First-principles data

Task: estimate the SCC-DFTB (tight binding) result for Si [I-43m, no. 217] (1.5 GPa).
Answer: direction-averaged hole mass mh (harmonic mean) 1.405 m_0
Experimentally, Si (phase not stated) at ambient pressure has a hole mass of 0.16 m_e (smallest effective mass).

Q: What does PBE give for Ca2PtZn [Amm2, no. 38] (uniaxially strained by +1.6% along [010], zero transverse strain)?
A: The mean NN distance is 2.828 angstrom, the smallest first-neighbour distance of zinc is 2.570 angstrom and the longest Zn bond length in the first coordination shell is 2.570 angstrom.

Q: What does PBEsol give for pyrochlore In2Mn2O7 (AFM, alternating (001) planes)?
A: The magnetic moment per atom is 0.0 μB per atom.

Q: What does PET-OMAD-S (machine-learned potential) give for Al5Cu6 [C2/c, no. 15] (biaxially strained by +2% in the (001) plane)?
A: The atomic volume is 14 Å³ per atom.

Q: What does LDA give for CoPd [Pm-3m, no. 221]?
A: The magnetic moment per atom is 1.1 μB per atom.
In experiments on CoPd (Fm-3m), the saturation moment per atom is 1.16 μB (extrapolated to 0 K and infinite field, magnetic induction).

Task: estimate the PET-OMAD-S (machine-learned potential) result for Al2GaInN4 [R3m, no. 160].
Answer: ΔHf -0.8 eV per atom

Q: What does PBEsol give for wurtzite AsGa [P63mc, no. 186]?
A: The atomic volume is 23 Å³ per atom.
Experimentally, AsGa (F-43m) has a volume of 22.59 Å³/atom (diffraction).

Q: What does HSE06 give for Ge4Si [R-3m, no. 166]?
A: The calculated band gap is 1.1 eV.
In experiments on Ge0.8Si0.2 (diamond, random alloy, Fd-3m), the band gap is 0.85 eV (300 K).

Q: What does r2SCAN+rVV10 give for H12N6O4Pd [C2/m, no. 12] (using the NiN6H12O4 cell parameters) (remark: doubtful: the cells may be in different spin or electronic states, so their differences needn't come from the stated change)?
A: The average DOS within approximately ±0.4 eV of the Fermi level is 0.222 states/eV per atom.

Q: What does EAM (force field) give for Al5CuNi [R3m, no. 160]?
A: The polycrystalline shear modulus in the Voigt-Reuss-Hill approximation is 31.25 GPa, the modulus of elasticity (Hill average) is 83.05 GPa, the elastic constant C11 is 144.9 GPa, the elastic constant C12 is 69.97 GPa, the elastic constant C13 is 55.63 GPa and the elastic constant C33 is 96.85 GPa.

Task: estimate the GFN1-xTB (tight binding) result for BN [P-6m2, no. 187].
Answer: calculated band gap 4.0 eV
In experiments on BN (P-6m2), the optical gap is 6.04 eV (deep-UV cryogenic micro-photoluminescence of the exciton).

Task: estimate the PBE+D3(BJ) result for HgPbF6 [P4/mmm].
Answer: unit-cell edge length a 4.360 angstrom, unit-cell edge length c 9.037 angstrom, mass density 5.043 g/cm³ and mean NN distance 2.139 angstrom

Task: estimate the PBE result for Cs2MoNaF6 [Fm-3m].
Answer: atomic volume 18 Å³ per atom

Task: estimate the LDA result for IrPd3 [P-6m2] (at 6 GPa).
Answer: atomic volume 14 Å³ per atom

Q: What does PET-OMat-S (machine-learned potential) give for NbAlCoNi [Pmmm] (on the lattice of NbRuCoNi)?
A: The min. optical phonon freq. at Γ (imag. as negative) is 101.6 cm^-1.

Task: estimate the HSE06 result for a sheet of Hf3S4Se2.
Answer: ionization potential 6.4 eV

Task: estimate the PBEsol result for CoNiSe2 [P-3m1, no. 164].
Answer: atomic volume 14 Å³ per atom

Q: What does PBE give for Cl6CsRbTi [F-43m, no. 216]?
A: The ΔHf is -1.9 eV per atom.

Q: What does PBE+U give for GeMg3O4 [C2/m, no. 12]?
A: The CBM effective mass is 0.81 m_0.

Q: What does LDA give for AlGaSe3 [R-3, no. 148]?
A: The ΔHf is -0.7 eV per atom.

Q: What does r2SCAN give for M'-YTaO4 [P2/c] (remark: without LO-TO splitting)?
A: The highest-frequency Γ mode without LO–TO splitting is 815 cm^-1.
In the lab, it shows a highest zone-centre phonon of 818 cm⁻¹ (M' (modified monoclinic), powder, Raman-active modes only, Raman spectroscopy).

Task: estimate the vdW-DF result for OSSn [P3m1, no. 156] (remark: without LO-TO splitting).
Answer: highest-frequency Γ mode without LO–TO splitting 364 cm^-1

Task: estimate the PBEsol result for defect chalcopyrite CdIn2Te4 [I-4] (remark: without LO-TO splitting).
Answer: highest-frequency Γ mode without LO–TO splitting 174 cm^-1
Experimentally, CdIn2Te4 (I-42m) has a highest zone-centre phonon of 169 cm⁻¹ (infrared reflectivity).

Task: estimate the GFN1-xTB (tight binding) result for WMo3Se8 [P-6m2] (+0.5% uniaxial strain along [1-100]).
Answer: calculated lowest direct bandgap 1.133 eV

Q: What does revTPSS give for B11 CuTi?
A: The average DOS within approximately ±0.2 eV of the Fermi level is 0.617 states/eV per atom and the mean Fermi speed is 3.816 10⁵ m/s.

Task: estimate the r2SCAN result for BiSi3 [Im-3m, no. 229] (biaxially strained by -1% in the (001) plane).
Answer: mass density 5.939 g/cm³, mean NN distance 2.725 angstrom, smallest first-neighbour distance of bismuth 2.725 angstrom, longest Bi bond length in the first coordination shell 2.760 angstrom and perpendicular strain ε⊥ along the (001) normal 0.287 %

Task: estimate the PBEsol result for Al2As3Ga [P3m1, no. 156] (biaxially strained by +1.5% in the (0001) plane) (remark: without LO-TO splitting).
Answer: highest-frequency Γ mode without LO–TO splitting 364 cm^-1

Q: What does PW91 give for Cd3Pd [Pm-3m, no. 221] (+1.5% uniaxial deformation along [001])?
A: The average DOS within approximately ±0.2 eV of the Fermi level is 0.320 states/eV per atom, the mean Fermi speed is 11.70 10⁵ m/s, the strain-induced change in total energy is 0.429 meV atom⁻¹ and the uniaxial normal stress (compression negative) is 0.416 GPa.

Task: estimate the LDA result for Cu2HfSc [P4/mmm, no. 123].
Answer: atomic volume 16 Å³ per atom

Task: estimate the PET-OMAD-S+D3(BJ) (machine-learned potential) result for W2MoSi6 [C222] (-1% biaxial strain in the (001) plane).
Answer: strain-induced change in total energy 3.634 meV atom⁻¹ and average in-plane stress (tensile positive) -4.662 GPa

Task: estimate the PBEsol result for SnGeSb2Te5 [P1] (P1 order with 44% unlike pairs).
Answer: ΔHf -0.1 eV per atom

Task: estimate the PBE0@PBE result for GeO6Si2 [C222, no. 21] (biaxially strained by -1.5% in the (100) plane).
Answer: calculated band gap 7.2 eV